First-principles data

Task: estimate the r2SCAN result for substitutional Bi on the Se site in La₂OSeF₂ (R3̄m, No. 166) (Bi doping level: 16.7%).
Answer: calculated largest energy gap near the Fermi level 1.225 eV and calculated gap between the highest occupied and lowest unoccupied levels 0.000 eV

Q: What does MS-PBEl give for Sn₂Pb₃Se₅S (C2/m, No. 12) (remark: doubtful: it includes the strain energy of another functional's geometry)?
A: The energy relative to the composition-weighted average of Sn₅Se₅S and Pb₅Se₅S in their C2/m forms is -38.74 meV/atom.

When Cs2Ag2TiS4 (P42/mcm) is measured, the band gap is 2.44 eV (optical absorption).
Task: estimate the GW (G₀W₀@r²SCAN) result for Cs₂Ag₂TiS₄ (P4₂/mcm, No. 132).
Answer: calculated largest energy gap near the Fermi level 3.008 eV and calculated gap between the highest occupied and lowest unoccupied levels 3.008 eV

Q: What does r²SCAN+SOC give for substitutional Ag on the Pd site (next to 8 Au and 4 Pd) in Pd₃Au₄Bi (I4/mmm, No. 139) (site fraction 1/15) (remark: doubtful: it includes the strain energy of another functional's geometry)?
A: The ΔE_sub is 0.03 eV.

Task: estimate the r²SCAN+SOC result for Hf₅ZrAl₂C₂ (Amm2, No. 38) (remark: doubtful: it includes the strain energy of another functional's geometry).
Answer: energy relative to the composition-weighted average of Zr₃AlC and Hf₃AlC in their Cmcm forms 0.166 meV/atom

Task: estimate the DD-RSH-CAM result for AuAsS₄ (P1̄, No. 2).
Answer: calculated largest energy gap near the Fermi level 2.331 eV and calculated gap between the highest occupied and lowest unoccupied levels 2.331 eV

Task: estimate the PBEsol result for RhCoPt₂ (R3̄m, No. 166).
Answer: average volume per atom 13.7 A^3/atom

Task: estimate the r2SCAN result for neutral interstitial Au in Au₃Al₂ (R3̄m, No. 166) (supercell of 35 atoms).
Answer: maximum host-atom displacement 1.302 Å